Calculated properties

Crystal  Symmetry  Case  observed  Theory  Remark  Result
orthorhombic Be2ZnSSe2  Cmc21, no. 36  -  -  mBEEF  -  formation energy -0.90 eV per atom
cubic MgIrCuGa  F-43m, no. 216  -  -  SG4  without LO-TO splitting  highest zone-center phonon frequency 322 cm⁻¹
beta-SrCN2  -  -  -  r²SCAN  -  highest zone-centre vibration of the computed cell 2071 cm⁻¹
B8 BaO  -  -1.2% [1-100] uniaxial strain  unstrained BaO (Fm-3m): highest zone-centre phonon 146 cm⁻¹ (infrared TO mode)  PBEsol+D3(BJ)+SOC  without LO-TO splitting  highest zone-center phonon frequency 444 cm⁻¹